First-principles data

According to DFT (PBE), Ti₂CN in R3̄m (+2.4% uniaxial deformation along [11̄00]) has a mean atomic volume of 10.0 Å³/atom.
At the DFT (PBEsol) level, Li₄WO₄ in I4/m (-0.5% uniaxial deformation along [100]) shows a mean atomic volume of 10.3 Å³/atom.
According to DFT (PBE), Mn₃GaN in Pm3̄m (FM spin arrangement) has a mean atomic volume of 10.7 Å³/atom. Experiment gives Mn3GaN (Pm-3m) a volume of 11.85 Å³/atom (diffraction).
According to PET-OMat-S+D3(BJ) (machine-learned potential), lisitsynite (KBSi₂O₆) (-1.5% uniaxial deformation along [001]) has a mean atomic volume of 12.2 Å³/atom. As measured, unstrained KBSi2O6 (P212121) has a volume of 12.23 Å³/atom (diffraction).
At the DFT (PBEsol) level, NaGe₅ in P4̄2₁m (-2% uniaxial deformation along [110]) shows a mean atomic volume of 20.2 Å³/atom.
At the PW91 level, cubic BaZrO₃ in Pm3̄m (ε_biax = +0.8% in the (110) plane) shows a mean atomic volume of 15.3 Å³/atom. Experiment gives unstrained BaZrO3 (Pm-3m) a volume of 14.73 Å³/atom (diffraction).
At the PET-MAD-S 1.6 (machine-learned potential) level, Y3InN4 in Pm-3m shows a mean atomic volume of 14.3 Å³/atom.
According to DFT (PBE), PtNiGe₂ in Pmc2₁ has a mean atomic volume of 15.3 Å³/atom.
At the MACE-MPA-0 (machine-learned potential) level, Pb₂BiTaO₆ in R3̄ shows a mean atomic volume of 15.6 Å³/atom.
At the PET-OMat-S (machine-learned potential) level, AgNiSn₂ in P3̄m1 shows a mean atomic volume of 20.4 Å³/atom.
According to SevenNet-l3i5 (machine-learned potential), Cs2CaCl4 in I4/mmm has a mean atomic volume of 36.8 Å³/atom.
According to PBE+U, Sb₂Ti₂V₂O₁₁ in C2/m has a mean atomic volume of 12.3 Å³/atom.
According to DFT (r2SCAN), Ru₄IrCu₃Al₆ in Amm2 (ε_biax = +0.5% in the (001) plane) has a mean atomic volume of 13.2 Å³/atom.
According to rigid-ion Morse (force field), SrCaZrTiO₆ in P4/n (+2.4% uniaxial deformation along [110]) has a mean atomic volume of 12.8 Å³/atom.
According to DFT (PBE), Sc₂In₃GaN₆ in P4mm (+1.2% uniaxial deformation along [001]) has a mean atomic volume of 12.2 Å³/atom.
At the SevenNet-l3i5+D3(BJ) (machine-learned potential) level, W₂SSe₃ in P3m1 (+1% uniaxial deformation along [11̄00]) shows a mean atomic volume of 19.3 Å³/atom.